Computed values

InGaP2 (P3m1) by DFT (LDA) → θD^el 354.4 K
orthorhombic MoFeNi2 (Pmmm, orthorhombic) by MACE-MPA-0 (machine-learned potential) → θD^el 443.5 K
trigonal KTlBr2 (P-3m1, trigonal) by DFT-PBE → θD^el 119.9 K
monoclinic In2GaAlO6 (Cm, monoclinic) by DFT-PBE → θD^el 365.2 K
In3GaN4 (Pm) by DFT-PBEsol → θD^el 413.3 K
orthorhombic ThMoB4 (Cmmm, orthorhombic) by DFT-PBEsol → θD^el 678.3 K
GeCuPF (P4/mmm) by DFT-PBE → θD^el 389.6 K
In3GaAs4 (Amm2) by PET-OMat-S (machine-learned potential) → θD^el 245.0 K
PbHgTe2 (R-3m) by vdW-DF-cx → θD^el 137.6 K
orthorhombic NaLaTi2O6 (sodium lanthanum titanate) (Pmm2, orthorhombic) by DFT (LDA) → θD^el 657.9 K
rhombohedral Cs2Cd2Br3F3 (R-3m, rhombohedral) by DFT-PBEsol → θD^el 219.9 K
orthorhombic InGaSb2 (Pmc21, orthorhombic) by PET-OMat-S+D3(BJ) (machine-learned potential) → θD^el 208.2 K
monoclinic In3Ga3As5Sb (Pm, monoclinic) by SevenNet-0 (machine-learned potential) → θD^el 209.6 K
lonsdaleite (carbon) by DFT (r2SCAN) → θD^el 2285 K [expt.: C (Fd-3m): Debye temperature = 2230 K (compiled low-temperature limit)]
tetragonal InNaO (P4/mmm, tetragonal) by DFT (LDA) → θD^el 368.8 K
wurtzite CdTe (P63mc), started as Cmc21 by DFT (r2SCAN) → θD^el 158.2 K [expt.: CdTe (F-43m): Debye temperature = 160 K (calorimetric, limit T to 0 K)]